When La2O3 (Ia-3) is measured, the volume is 18.62 Å³/atom (diffraction). revPBE predicts that cubic lanthanum oxide has a V/N of 19 Å³/atom.
B3LYP gives molybdenum oxydichloride (C2/m, monoclinic) (remark: it relaxed far from the starting structure) a V/N of 29 Å³/atom.
PET-OMATPES (a learned potential that was trained on r2SCAN), at its own relaxed structure and not DFT's predicts that L21-Ni2TiAl has a V/N of 12 Å³/atom.
As measured, CePt (Cmcm) has a volume of 23.78 Å³/atom (diffraction). PBE+D3 gives CePt (Cmcm) a V/N of 23 Å³/atom.
Measurements on KLuW2O8 (C2/c) find a volume of 12.85 Å³/atom (293 K, diffraction). RPBE predicts that KLuW2O8 (C2/c) has a V/N of 14 Å³/atom.
Experimentally, NiP2 (C2/c) has a volume of 14.59 Å³/atom (diffraction). BLYP gives monoclinic nickel diphosphide a V/N of 16 Å³/atom.
In the lab, FeO (Fm-3m) shows a volume of 10.12 Å³/atom (298 K, diffraction). optB86b-vdW predicts that wüstite (iron(II) oxide) has a V/N of 10 Å³/atom.
Measurements on ScRu (Pm-3m) find a volume of 16.43 Å³/atom (diffraction). DFT-LDA gives B2 ScRu (Pm-3m, cubic) a V/N of 15 Å³/atom.
Measurements on Ba1 Mn2 P2 (I4/mmm) find a volume of 21.29 Å³/atom (diffraction). DFT-LDA predicts that Ba1 Mn2 P2 (I4/mmm, tetragonal) has a V/N of 17 Å³/atom.
rVV10 gives thenardite-type cadmium orthosilicate a V/N of 13 Å³/atom.
As measured, SnF4 (I4/mmm) has a volume of 13.01 Å³/atom (diffraction). r²SCAN predicts that tin(IV) fluoride (I4/mmm, tetragonal) has a V/N of 13 Å³/atom.
As measured, CuSO4 (Pnma) has a volume of 11.36 Å³/atom (diffraction). optB88-vdW gives CuSO4 (Pnma) a V/N of 12 Å³/atom.
Measurements on K2Ti6O13 (C2/m) find a volume of 12.73 Å³/atom (diffraction). vdW-DF-cx predicts that jeppeite (potassium hexatitanate) (C2/m, monoclinic) has a V/N of 13 Å³/atom.
In the lab, KO2 (I4/mmm) shows a volume of 18.16 Å³/atom (diffraction). r2SCAN+D3 gives tetragonal KO2 (I4/mmm) a V/N of 16 Å³/atom.
RPBE predicts that scheelite SrWO4 (I41/a) has a V/N of 16 Å³/atom.
Experimentally, FeGa3 (P42/mnm) has a volume of 16.12 Å³/atom (diffraction). r2SCAN0 predicts that FeGa3 (P42/mnm) has a V/N of 15 Å³/atom.
r2SCAN+D4 predicts that cubic perovskite potassium nickel trifluoride has a V/N of 13 Å³/atom.
In the lab, Mn1 O4 Pb2 (P-421c) shows a volume of 14.98 Å³/atom (diffraction). GGA-PBEsol gives Mn1 O4 Pb2 (P-421c, tetragonal) a V/N of 15 Å³/atom.
GGA-PBE gives Heusler Pd2HfGa a V/N of 17 Å³/atom.
When LiAl(PO4)(OH) (P-1) is measured, the volume is 8.90 Å³/atom (diffraction). r2SCAN+rVV10 predicts that montebrasite (LiAl(PO4)(OH)) has a V/N of 9 Å³/atom.
Experiment gives RuAs2 (Pnnm) a volume of 16.61 Å³/atom (diffraction). GGA-PBEsol predicts that löllingite-type ruthenium diarsenide has a V/N of 17 Å³/atom.
Experiment gives Li2Pt3B (P4332) a volume of 12.84 Å³/atom (diffraction). r²SCAN gives Li2Pt3B (P4332) a V/N of 13 Å³/atom.
Experimentally, Ni1 Pr1 (Cmcm) has a volume of 22.06 Å³/atom (diffraction). AM05 gives Ni1 Pr1 (Cmcm, orthorhombic) a V/N of 21 Å³/atom.
In experiments on Ba2 In1 Sb1 Se5 (Cmc21), the volume is 29.56 Å³/atom (153 K, diffraction). rev-vdW-DF2 predicts that Ba2 In1 Sb1 Se5 (Cmc21, orthorhombic) has a V/N of 30 Å³/atom.